Computed values

compound & space group & system & expt. & theory & result \\
\hline
CdCs$_2$Ge$_3$Se$_8$ & P2$_1$2$_1$2$_1$ & - & band gap 2.49 eV (orthorhombic) & r2SCANh & theoretical band gap 2.59 eV \\
CrCl$_2$ & Pnnm & - & volume 22.88 Å³/atom (diffraction) & r2SCAN+U & V/N 23.5 Å3/atom \\
hexagonal CuSe & - & - & a = 3.94, c = 17.25 Å (covellite type (B18)) & AM05 & a-axis lattice constant 3.965 angstrom; lattice parameter c 17.212 angstrom \\
GaHfPd$_2$ & Fm$\bar{3}$m & - & - & vdW-DF2 & formation energy from the elements -0.58 eV/atom \\
In$_2$Li$_2$SiS$_6$ & Cc & - & volume 21.87 Å³/atom (296 K, diffraction) & vdW-DF2 & V/N 23.9 Å3/atom \\
schreibersite (Fe$_3$P) & - & - & - & DFT-PBEsol & V/N 10.7 Å3/atom \\
spinel Sc$_2$ZnS$_4$ & - & structure from r2SCAN relaxation & band gap 2.07 eV (powder, diffuse reflectance) & r2SCAN with independent particles and HSE06's gap, where absorption reaches 1 per μm & theoretical optical band gap 2.71 eV \\
wurtzite ZnS & P6$_3$mc & - & band gap 3.91 eV (2H, 2 K, gap at Gamma) & vdW-DF2 & theoretical band gap 1.57 eV \\